PET-OMat-S (machine-learned potential) predicts that Ti2Pt2TlSb in I-42d has a volume of 20.4 Å³/atom.

HSE06 predicts that MgCdGe₂As₄ in No. 82 (remark: without LO-TO splitting) has a top optical phonon of 294 cm-1.

evGW@r²SCAN predicts that In4Ga3AlP8 in P-4m2 has a theoretical band gap of 2.12 eV.

PET-OMAD-S (machine-learned potential) predicts that Cu₂ZnPd in No. 225 has a volume of 12.7 Å³/atom.

PET-OMat-S (machine-learned potential) predicts that HgZnCdSe₃ in No. 9 (remark: without LO-TO splitting) has a top optical phonon of 194 cm-1.

HISS predicts that Lu₂PbI₂ in No. 166 (-2.25% biaxial (0001) strain at constant perpendicular cell length) has a theoretical smallest direct gap of 1.090 eV.

PBEsol+DMFT predicts that ZrRuRhGa in No. 216 has a largest lasting moment of a d shell in the paramagnet of 0.022 μB, a largest instantaneous moment of a d shell of 1.441 μB and a mass enhancement of the quasiparticles of 1.108.

LDA gives Sc₆B₂InSn in No. 225 a density of states within about 0.4 eV of the Fermi level of 0.707 states/eV per atom, a shear modulus (Hill average) of 69.33 GPa, a Young's modulus (Hill average) of 166.1 GPa, a highest zone-centre vibration of the computed cell of 556.8 cm⁻¹, an energy of mixing from Sc3BSn and Sc3BIn in the Pm-3m structure of -6.784 meV/atom and a Poisson's ratio (Hill average) of 0.198.

PET-OMat-S (machine-learned potential) predicts that MgCd₄S₂Se₃ in No. 44 ((001) biaxial strain, ε = -3%) has a volume of 27.1 Å³/atom.

r²SCAN+SOC gives ScCuAl2 in C2/m a density of states within about 0.4 eV of the Fermi level of 0.481 states/eV per atom.

r²SCAN gives Ga₄AlN₅ in No. 119 a theoretical smallest direct gap of 2.550 eV. Experiment gives Al0.2Ga0.8N (alloy, P63mc) an optical gap of 3.88 eV (film, n-type, on sapphire, from transmission cut-off near 320 nm, nominal composition, optical transmission).

TM gives SrPt₃Sn₂ in No. 191 a volume of 20.7 Å³/atom.

LDA predicts that Sn₃CdO₄ in No. 38 (remark: without LO-TO splitting) has a top optical phonon of 527 cm-1.

r²SCAN predicts that Cu₂CdSiS₄ in No. 31 (under 5 GPa) has a lattice constant a of 7.482 Å, a lattice constant b of 6.298 Å, a lattice constant c of 6.145 Å, a density of 4.540 g/cm³, a mean distance to the nearest neighbour of 2.197 Å and a shortest distance from Cd to its first shell of neighbours of 2.495 Å. When Cu2CdSiS4 (Pmn21) is measured, a = 7.609, b = 6.481, c = 6.249 Å (single crystal, 296 K, single-crystal XRD, on the paper's own axes). When Cu2CdSiS4 (low-temperature, orthorhombic, Pmn21) at ambient pressure is measured, the density is 4.2621 g/cm³ (X-ray density).

r²SCAN+rVV10 gives Co4HfNbSi4 in Cmmm (on the lattice of Co4HfZrSi4) a density of states within about 0.2 eV of the Fermi level of 0.456 states/eV per atom.

PET-OMat-S (machine-learned potential) predicts that CdZn4Se2Te3 in R3m (+1% uniaxial strain along [1-100]) has a lowest optical phonon at the zone centre (negative if imaginary) of 26.95 cm⁻¹.

PBEsol predicts that Hf₄Al₂CN in No. 164 has a phonon-limited resistivity at 300 K of 23.7 μΩ cm.

PBEsol predicts that AcCuF₆ in No. 12 (under 10 GPa) has a volume of 11.6 Å³/atom.

PBEsol gives Nb4B2SnSe in P-6m2 (on the lattice of Nb4B2SnS) a theoretical band gap of 0.00 eV.

PBEsol gives Ti₄TaV₃Mn₂ in No. 38 (ε_[100] = +1%, uniaxial) a density of states within about 0.2 eV of the Fermi level of 1.491 states/eV per atom.

HSE06+D3 gives BI3 in P63/m (at 2 GPa) a lowest optical phonon at the zone centre (negative if imaginary) of 34.27 cm⁻¹.

HSE06 predicts that Sr₈RuIr₃ in No. 221 has a density of states within about 0.4 eV of the Fermi level of 0.602 states/eV per atom, a shear modulus (Hill average) of 14.51 GPa, a Young's modulus (Hill average) of 38.60 GPa, a highest zone-centre vibration of the computed cell of 153.2 cm⁻¹, a Poisson's ratio (Hill average) of 0.330 and a longitudinal speed of sound in a polycrystal of 3.082 km/s.

PBEsol gives BaMgPtO₃ in No. 12 (remark: doubtful) a hole mass (harmonic mean over directions) of 2.998 m_e.

Stillinger-Weber (force field) gives CdZnSeTe in No. 156 a lowest optical phonon at the zone centre (negative if imaginary) of 28.65 cm⁻¹.